r²SCAN+rVV10 predicts that PbSnS2 (space group P3m1) has a harmonic average of the effective mass of holes over crystal directions of 0.259 m_e.
DFT (PBEsol) gives orthorhombic Al2 Cd1 Se2 Te2 (space group Ama2, #40) (C2 site ordering, fraction of unlike pairs = 50%) an average electron effective mass of 0.21 m_e.
DFT (PBEsol) predicts that monoclinic ordered In₀.₅Al₁.₅O₃ (space group Cm, #8) (in the GaAl₃O₆ lattice) has a calculated minimum direct energy gap of 2.831 eV.
PBE+D3(BJ) predicts that hexagonal indium monotelluride (space group P-6m2, #187) (remark: without LO-TO splitting) has an ω_max(Γ) of 202 cm-1.
DFT (PBE) gives zinc-blende BP (space group F-43m) a mean atomic volume of 12 Å³/atom. When it is measured, the volume is 11.68 Å³/atom (diffraction).
PBE+D3 gives nitratine (sodium nitrate) (space group R-3c, #167) (remark: without LO-TO splitting) an ω_max(Γ) of 1347 cm-1. As measured, NaNO3 (R-3c) has a highest zone-centre phonon of 1384 cm⁻¹ (powder, film, micro-Raman).
DFT (PBEsol) predicts that rhombohedral Bi1 Li2 Nb1 O6 (space group R3, #146) has an E_f of -1.9 eV/atom.
DFT (PBE) predicts that tetragonal Al6 Mo1 Ti1 (space group P4/mmm, #123) has a mean atomic volume of 15 Å³/atom.
PBE+U gives trigonal Ag2 Mn1 O8 V3 (space group P31c, #159) a unit cell dimension a of 6.020 angstrom and a cell parameter along the c axis of 11.76 angstrom.
PET-OMat-S (machine-learned potential) predicts that a free-standing 2D crystal of Ca1 H2 O2 (in-plane strain: -3%, biaxial) has a lowest ω_opt(Γ) (< 0 if imaginary) of 243.9 cm-1.
DFT (PBEsol) gives La2FeAlO6 (space group R-3) (-1.5% biaxial strain in the (0001) plane) a mean atomic volume of 11 Å³/atom.
PET-OMat-S (machine-learned potential) gives cubic C4 V1 Zr3 (space group Pm-3m, #221) a mean atomic volume of 12 Å³/atom.
DFT (PBE) gives Ti12In2TlSn (space group P-6m2) (+0.75% uniaxial strain along [0001]) (remark: doubtful: it includes the strain energy of another functional's geometry) a strain-induced change in total energy of -1.614 meV/atom.
DFT (PBEsol) gives orthorhombic Ba3 O9 Ta1 Ti2 (space group Cmmm, #65) (uniaxially strained by +0.5% along [001]) a D(E) averaged from about 0.4 eV below to about 0.4 eV above E_F of 0.190 states/eV per atom, a strain-induced change in total energy of 0.281 meV/atom and a uniaxial stress (tension positive) of 1.403 GPa.
PBE+SOC gives β-germanium telluride a calculated energy band gap of 0.2 eV. Measurements on GeTe (amorphous) find an optical gap of 0.5 eV (300 K, photon energy where absorption coefficient is 100 cm-1, optical absorption).
DFT (PBEsol) predicts that cubic dititanium carbide has a D(E) averaged from about 0.4 eV below to about 0.4 eV above E_F of 0.527 states/eV per atom.
HSE06@PBE predicts that rhombohedral ordered Cd₀.₅Zn₀.₅S (space group R3m, #160) has a calculated energy band gap of 2.4 eV.
optB86b-vdW gives orthorhombic Hf1 Si6 W2 (space group C222, #21) (remark: doubtful: the average over energy may be far from the value at the Fermi level itself, and can even change the other way) a D(E) averaged from about 0.2 eV below to about 0.2 eV above E_F of 0.249 states/eV per atom.
PET-MAD-S 1.6 (machine-learned potential) predicts that monoclinic In3 N6 Sc1 Y2 (space group C2, #5) (uniaxially strained by +2.4% along [001]) has a mean atomic volume of 13 Å³/atom.
r2SCAN meta-GGA gives rutile (titanium dioxide) (-0.5% (001) biaxial strain) a strain-induced change in total energy of 0.626 meV/atom and a mean in-plane normal stress in the tension-positive convention of -1.956 GPa.
DFT (PBEsol) predicts that orthorhombic Hf2 O8 Si1 Sn1 (space group Cmm2, #35) has a volumetric mass density of 7.836 g/cm^3, an average nearest-neighbor distance of 1.916 angstrom, a unit cell dimension a of 6.555 angstrom, a length of lattice vector b of 6.607 angstrom, a cell parameter along the c axis of 6.183 angstrom and a mean bond length between the Hf site and its 6 nearest neighbours of 2.076 angstrom.
DFT (PBEsol) gives hexagonal Ge1 Pt2 (space group P6₃/mmc, #194) a volumetric mass density of 16.73 g/cm^3, an average nearest-neighbor distance of 2.567 angstrom, a unit cell dimension a of 4.199 angstrom, a cell parameter along the c axis of 6.014 angstrom and an avg. 1NN shell distance (Pt site) of 2.826 angstrom.
DFT (PBE) predicts that rhombohedral ordered Hf₀.₆Zr₀.₄N (space group R-3m, #166) (remark: without LO-TO splitting) has an ω_max(Γ) of 509 cm-1.
DFT-LDA gives rhombohedral Ge1 Mg2 O6 Ti1 (space group R3, #146) (uniaxially strained by +0.8% along [0001]) a calculated minimum direct energy gap of 3.222 eV.